First-principles data

scheelite-type BaWO4 (space group I41/a), Cu substituting for W, 25% Cu; r2SCAN; computed largest E$_{g}$ near the Fermi energy: 2.782 eV; computed gap between the highest occupied and lowest unoccupied levels: 0.352 eV
MgCdZn2S4 (space group I-42m); HSE06; computed largest E$_{g}$ near the Fermi energy: 3.216 eV; computed gap between the highest occupied and lowest unoccupied levels: 3.216 eV
wolframite-type MgMoO$_{4}$, Ta$_\text{Mo}$ center, 1 in 4; r2SCAN; computed largest E$_{g}$ near the Fermi energy: 2.783 eV; computed gap between the highest occupied and lowest unoccupied levels: 0.000 eV; vs measured: MgMoO4 (C2/m): optical gap 4.97 eV (the energy at which the edge's Urbach tails converge, from 100 to 500 K, by optical absorption, on a single crystal)
MgHfTi2O7 (space group C2), neutral Ti interstitial, 33-atom cell; DD-RSH-CAM (remark: doubtful); computed largest E$_{g}$ near the Fermi energy: 3.571 eV
Zr3TiO8 (space group Fmm2), Hf substituting for Zr (4-fold site), 1 in 6; GW (G0W0@r2SCAN); computed largest E$_{g}$ near the Fermi energy: 5.323 eV; computed gap between the highest occupied and lowest unoccupied levels: 5.323 eV
monoclinic AgAlSe$_{2}$O$_{8}$ (space group C2/m), S$_\text{Se}$ center, 1 in 8; DSH; computed largest E$_{g}$ near the Fermi energy: 6.307 eV; computed gap between the highest occupied and lowest unoccupied levels: 6.307 eV
trigonal GaB$_{2}$P$_{2}$Sb (space group P3m1); HSE06; computed largest E$_{g}$ near the Fermi energy: 0.914 eV; computed gap between the highest occupied and lowest unoccupied levels: 0.914 eV
Cu2ZnSiSe4 (space group Pmn21), In substituting for Si, 1 in 4; r2SCAN+rVV10; computed largest E$_{g}$ near the Fermi energy: 0.896 eV; computed gap between the highest occupied and lowest unoccupied levels: 0.000 eV; vs measured: undoped Cu2ZnSiSe4 (wurtz-stannite, Pmn21): band gap 2.2 eV (300 K, indirect)
monoclinic Rb$_{2}$In$_{2}$As$_{2}$O (space group C2/m), S$_\text{O}$ center, 1 in 4; DD-r2SCANH; computed largest E$_{g}$ near the Fermi energy: 1.778 eV; computed gap between the highest occupied and lowest unoccupied levels: 1.778 eV
orthorhombic Rb$_{2}$SnAs$_{2}$ (space group Ibam), Ga$_\text{Sn}$ center, 10% Ga; B1WC (remark: doubtful: the cells may be in different spin or electronic states, so their differences needn't come from the stated change); computed largest E$_{g}$ near the Fermi energy: 1.102 eV
trigonal Y$_{2}$SSeH$_{2}$ (space group P$\bar{3}$m1), S$_\text{Se}^{0}$ center, 54-atom cell; DD-PBE0; computed largest E$_{g}$ near the Fermi energy: 2.780 eV; computed gap between the highest occupied and lowest unoccupied levels: 2.780 eV
tetragonal Sr$_{3}$Mn$_{2}$O$_{7}$ (space group I4/mmm), Vac$_\text{O}^{0}$ center (site 3 of 3), 48-atom cell; HSE06 (remark: not the ground state); computed largest E$_{g}$ near the Fermi energy: 0.308 eV; computed gap between the highest occupied and lowest unoccupied levels: 0.000 eV; M$_{tot}$ per cell: 26 Bohr magnetons; maximum local spin moment: 3.323 Bohr magnetons